tetragonal YZnAsO [#129]
functional: DD-r2SCANH with spin-orbit coupling
calculated energy gap: 2.01 eV
experimental value: band gap = 1.9 eV (optical)

V2OsSi2 [P4/mbm]
functional: r2SCAN
calculated energy gap: 0.00 eV

simple cubic Sb, NM calculation
functional: r2SCAN+rVV10
calculated energy gap: 0.00 eV
experimental value: Sb (amorphous): band gap = 0.1 eV

tetragonal TiBeP [#129]
functional: r2SCAN
calculated energy gap: 0.00 eV